First-principles data

Cs$_2$Ge$_2$O$_3$ [R$\bar{3}$m] | r²SCAN | directionally averaged hole effective mass (harmonic mean) 0.307 m₀
Mg3CdSSeTe2 [Cm], at 2 GPa | DFT-LDA | mean atomic volume 27 Å3/atom
La$_3$CuGe$_3$ [Imm2], -2% (001) biaxial strain | r²SCAN | electronic DOS in a window of about ±0.2 eV centered on the Fermi energy 0.747 states/eV per atom | elastic strain energy 8.815 meV per atom | average in-plane stress (σ$_{xx}$ + σ$_{yy}$)/2 (tensile > 0) -2.939 GPa
Ba2SrS3 [Immm] | HSE | calculated electronic band gap 3.2 eV
AgSc$_4$Zr [P4/mmm], keeping the MgSc$_4$Zr lattice | GGA-PBEsol | (ρλ)_c 25.39 10⁻¹⁶ Ω m²
NaLi2AgI4 [I-42m], -4.5% uniaxial strain along [110] | GGA-PBEsol | mean atomic volume 35 Å3/atom
Ti3RhNi2 [P4/mmm] | SevenNet-l3i5 (machine-learned potential) | mean atomic volume 14 Å3/atom
27R-carborundum [R3m], uniaxially strained by +3% along [1$\bar{1}$00], zero transverse strain | HSE (remark: without LO-TO splitting) | highest Γ-point phonon frequency 960 cm-1 [experimental value: unstrained SiC (3C (zinc blende), F-43m): highest zone-centre phonon = 797.5 cm⁻¹ (292 K, FTIR reflectance)]
AgAsCO [P2$_1$/m] | HSE06+D3 | calculated smallest valence-to-conduction band gap at the same k-point 2.805 eV
Ba$_2$TiSnO$_6$ [Fm$\bar{3}$m] | SevenNet-l3i5 (machine-learned potential) (remark: doubtful: the cell and its end members may not have kept one structure) | ΔE$_{mix}$ vs. Pm$\bar{3}$m BaSnO$_3$ and Pm$\bar{3}$m BaTiO$_3$ -13.50 meV per atom
IrPtAl$_4$ [C2/m] | MS0 | mean atomic volume 14 Å3/atom
MgCd$_4$S$_2$Se$_3$ [R3m] | Hartree-Fock | compression modulus 51 GPa
1T-niobium(IV) selenide, pressurized to 2 GPa | HSE06+D3(BJ) (remark: without LO-TO splitting) | highest Γ-point phonon frequency 341 cm-1
PbHgS2 [Pmc21] | HSE | calculated smallest valence-to-conduction band gap at the same k-point 2.126 eV
Zr$_5$Li [P4/mmm] | HISS | electronic DOS in a window of about ±0.2 eV centered on the Fermi energy 0.860 states/eV per atom
Rb$_2$TlInBr$_4$ [P2/m] | HISS+SOC | calculated electronic band gap 3.6 eV
Li$_2$TlNO$_4$ [I$\bar{4}$2m] | DFT-LDA (remark: doubtful) | directionally averaged hole effective mass (harmonic mean) 0.668 m₀
ScZrV$_2$Sb$_2$ [I4mm] | HSE | mean atomic volume 19 Å3/atom
Zr$_3$V$_2$Zn [P4/mmm] | DFT-LDA (remark: not the ground state; doubtful) | electronic DOS in a window of about ±0.2 eV centered on the Fermi energy 1.518 states/eV per atom
Mg$_5$Cu$_3$ [Cmmm] | PET-OMat-S (machine-learned potential) (remark: without LO-TO splitting) | highest Γ-point phonon frequency 355 cm-1
ScZrSiGeAs$_2$ [Pmm2] | r²SCAN-L | electronic DOS in a window of about ±0.4 eV centered on the Fermi energy 0.534 states/eV per atom | ΔE$_{mix}$ vs. P4mm ScZrGe$_2$As$_2$ and P4mm ScZrSi$_2$As$_2$ 4.533 meV per atom
ScPd$_2$Au [P4/mmm] | BEEF-vdW | mean atomic volume 17 Å3/atom
Ga2Se2Te [I41md], -1% uniaxial strain along [001] | r²SCAN | lattice parameter a 7.354 Å | lattice constant c 10.72 Å | crystallographic density D$_x$ 4.870 g/cm3 | average nearest-neighbor distance 2.450 Å | shortest center-to-vertex distance in the Se coordination polyhedron 2.419 Å | longest Se–X distance (X = first-shell neighbor) 2.473 Å [experimental value: unstrained Ga2Se2Te (I41md): a = 7.261, c = 10.72 Å (diffraction)]
In7As2P5 [R3m] | PET-MAD-S 1.6 (machine-learned potential) | compression modulus 62 GPa